DFT results

r²SCAN gives Cs2I6Th (P-3m1) an a-axis length of 8.566 angstrom, a c-axis lattice parameter of 7.011 angstrom, a D_calc of 4.694 g/cm³, an average nearest-neighbor distance of 3.317 angstrom and a nearest-neighbor distance averaged over I atoms of 3.071 angstrom.
HSE06 predicts that disodium disulfide (P-6m2) has an a-axis length of 4.456 angstrom, a c-axis lattice parameter of 5.313 angstrom, a D_calc of 2.001 g/cm³ and an average nearest-neighbor distance of 2.520 angstrom. As measured, NaS (α, Na2O2 type, P-62m) has a density of 2.01 g/cm³.
r²SCAN gives PbSe2 (I4/mcm) (at 1 GPa) an a-axis length of 6.443 angstrom, a c-axis lattice parameter of 7.738 angstrom, a D_calc of 7.550 g/cm³, an average nearest-neighbor distance of 2.642 angstrom, a minimum first-shell distance around Pb of 3.182 angstrom and a maximum first-shell bond length around lead of 3.182 angstrom. Experimentally, PbSe2 (I4/mcm) at ambient pressure has a = 6.427, c = 7.703 Å (powder X-ray diffraction).
r²SCAN gives antiperovskite Ca3SnO (Pm-3m) (-4.5% uniaxial strain along [111]) an a-axis length of 4.771 angstrom, a D_calc of 3.906 g/cm³, an average nearest-neighbor distance of 2.571 angstrom, a minimum first-shell distance around Sn of 3.314 angstrom, a maximum first-shell bond length around tin of 3.432 angstrom and an average transverse strain of 0.749 %. In experiments on unstrained Ca3SnO (Pm-3m), a = 4.834 Å (diffraction).
r²SCAN gives As3Ga3InP (R3m) (+1% uniaxial strain along [1-100]) an a-axis length of 4.071 angstrom, a c-axis lattice parameter of 39.77 angstrom, a D_calc of 5.093 g/cm³, an average nearest-neighbor distance of 2.461 angstrom, a minimum first-shell distance around As of 2.439 angstrom and a maximum first-shell bond length around arsenic of 2.564 angstrom.
r²SCAN gives ordered Zr0.5Ti0.5V5 (C2/m) an a-axis length of 8.863 angstrom, a b of 6.109 angstrom, a c-axis lattice parameter of 6.741 angstrom, a D_calc of 6.252 g/cm³, an average nearest-neighbor distance of 2.516 angstrom and an interaxial angle β in the conventional cell of 109.3 deg.
r²SCAN gives In3Ni2 (P-3m1) an a-axis length of 4.374 angstrom, a c-axis lattice parameter of 5.310 angstrom, a D_calc of 8.718 g/cm³ and an average nearest-neighbor distance of 2.628 angstrom. In the lab, In3Ni2 (P-3m1) shows a = 4.39 Å (experimental value quoted from a crystallographic compilation).
PBEsol predicts that SnSrTe2 (R-3m) has an a-axis length of 4.564 angstrom, a c-axis lattice parameter of 22.66 angstrom, a D_calc of 5.625 g/cm³ and an average nearest-neighbor distance of 3.216 angstrom.
PBEsol gives Sn2Pb2S3Se (Cm) an a-axis length of 13.77 angstrom, a b of 4.150 angstrom, a c-axis lattice parameter of 7.193 angstrom, a D_calc of 6.786 g/cm³, an average nearest-neighbor distance of 2.879 angstrom and an interaxial angle β in the conventional cell of 99.97 deg.
HSE06 gives Au2KRbSSe (Amm2) an a-axis length of 6.957 angstrom, a b of 6.679 angstrom, a c-axis lattice parameter of 8.228 angstrom, a D_calc of 5.468 g/cm³, an average nearest-neighbor distance of 2.690 angstrom and an average bond length from K to its 13 closest atoms of 3.737 angstrom.
r²SCAN+D3(BJ) gives Mo3SSe7W (P3m1) an a-axis length of 3.283 angstrom, a c-axis lattice parameter of 25.89 angstrom, a D_calc of 7.259 g/cm³ and an average nearest-neighbor distance of 2.506 angstrom.
r²SCAN gives AlB2N2P (I-4m2) an a-axis length of 2.980 angstrom, a c-axis lattice parameter of 12.63 angstrom, a D_calc of 3.184 g/cm³, an average nearest-neighbor distance of 1.774 angstrom, a minimum first-shell distance around B of 1.719 angstrom and a maximum first-shell bond length around boron of 1.905 angstrom.
r²SCAN gives rock salt titanium(IV) carbide (Fm-3m) an a-axis length of 4.328 angstrom, a D_calc of 4.907 g/cm³, an average nearest-neighbor distance of 2.164 angstrom, a minimum first-shell distance around Ti of 2.164 angstrom and a maximum first-shell bond length around titanium of 2.164 angstrom. In experiments on it, a = 4.327 Å (NaCl type, 298 K) and the density is 4.92 g/cm³ (298 K).
r²SCAN predicts that rhombohedral lanthanum gallium oxide (+1.2% biaxial strain in the (0001) plane) has an a-axis length of 5.597 angstrom, a c-axis lattice parameter of 13.25 angstrom, a D_calc of 7.111 g/cm³, an average nearest-neighbor distance of 2.080 angstrom, a minimum first-shell distance around La of 2.440 angstrom and a maximum first-shell bond length around lanthanum of 2.440 angstrom. When unstrained LaGaO3 (perovskite, Pnma) is measured, the density is 7.208 g/cm³ (from unit-cell volume). When unstrained LaGaO3 (trigonal, R-3c) is measured, a = 5.543, c = 13.437 Å.
r²SCAN predicts that CuPt-ordered InAlP2 (R3m) has an a-axis length of 4.017 angstrom, a c-axis lattice parameter of 19.73 angstrom, a D_calc of 3.681 g/cm³, an average nearest-neighbor distance of 2.410 angstrom, a minimum first-shell distance around In of 2.507 angstrom and a maximum first-shell bond length around indium of 2.558 angstrom.
PBEsol predicts that As2BaOTi2 (P4/mmm) has an a-axis length of 4.002 angstrom, a c-axis lattice parameter of 7.219 angstrom, a D_calc of 5.730 g/cm³, an average nearest-neighbor distance of 2.453 angstrom and an average bond length from Ti to its 2 closest atoms of 2.001 angstrom. In the lab, As2BaOTi2 (P4/mmm) shows a = 4.046, c = 7.272 Å (powder).